Simulation summary

[PBE0@PBE] BrSbSr (100) in Fdd2, 6.2 Å thick (remark: doubtful: the cells may differ in a second way, such as a distortion that only some of them made, so their differences needn't come from the stated change): computed smallest valence-to-conduction band gap at the same k-point = 1.277 eV
[HSE06] MgSc2GeO6 in P21/c: computed widest gap in the density of states around E_F = 6.312 eV, computed energy gap between occupied and unoccupied states = 6.312 eV
[PBE] GaAlO3 in R-3: lattice constant a = 4.932 Å, lattice constant c = 13.41 Å
[r²SCAN] Ru, (111)-oriented film, t ≈ 11 Å, outermost Ru atoms replaced with Cu: work function φ = 4.73 eV
[PBE] zinc-blende InP in F-43m, (110) surface, 4.2 Å film: E_vac − E_CBM = 3.58 eV; vs lab value: electron affinity 4.4 eV ((110) face, derived from the photoelectric threshold)
[MACE-MPA-0 (machine-learned potential)] K8O8PbTi in P1: volume per atom = 20.7 Å^3/atom
[optB86b-vdW] KNaNbO6Ta in Pmmm (remark: doubtful): harmonic mean of the directional hole effective masses = 1.584 mₑ
[SevenNet-l3i5 (machine-learned potential)] W3Mo2 in Fmmm: heat of formation = -0.02 eV per atom